Simulation summary

[PET-OMat-S (machine-learned potential)] Ga3P2Sb in No. 156 (remark: without LO-TO splitting): highest Γ-point phonon frequency = 344 cm⁻¹; vs experimental value: Ga3P2Sb (alloy, F-43m): highest zone-centre phonon = 335 cm⁻¹ (film, Raman scattering)
[PET-MAD-S 1.6 (machine-learned potential)] GeSb2S4 in No. 160 (remark: doubtful: it includes the strain energy of another functional's geometry): formation energy per atom = -0.20 eV/atom
[DFT (PBE)] IrCoAl2 in P4/mmm: net spin moment = 0.06 μB per atom
[optB86b-vdW] γ-CuBr in F-43m, +2% uniaxial strain along [111]: mean atomic volume = 22.8 Å3/atom; vs experimental value: unstrained CuBr (F-43m): volume = 23.03 Å³/atom (diffraction)
[PET-OMat-S (machine-learned potential)] Ba2Mn2Sb3Bi in No. 107, (001)-plane biaxial strain: +1.5%: mean atomic volume = 31.8 Å3/atom
[r2SCAN meta-GGA] Mo2W3Si10 in No. 69, uniaxially strained by +4.5% along [100]: average DOS within approximately ±0.4 eV of the Fermi level = 0.098 states/eV per atom
[SevenNet-0 (machine-learned potential)] L10 PtNi: min. optical phonon freq. at Γ (imag. as negative) = 141.3 cm⁻¹
[PBE+D3(BJ)] CuBiO2 in P4mm: mean atomic volume = 14.1 Å3/atom
[Tersoff (force field)] zinc-blende SiGe in No. 216, (001) in-plane biaxial strain of +1.6%, no out-of-plane cell relaxation: E_strained − E_unstrained = 6.579 meV per atom, average in-plane stress (tensile positive) = 2.993 GPa
[SCAN] TiTaCo6 in P4/mmm: formation energy per atom = -0.14 eV/atom
[DFT (PBEsol)] 21R-SiC in R3m: formation energy per atom = -0.27 eV/atom; vs experimental value: SiC (cubic, beta, F-43m): formation enthalpy = -65.3 kJ/mol (298.15 K)
[AM05] Nb2Ta2HfC5 in No. 2, P-1 ordered phase: calculated energy gap = 0.00 eV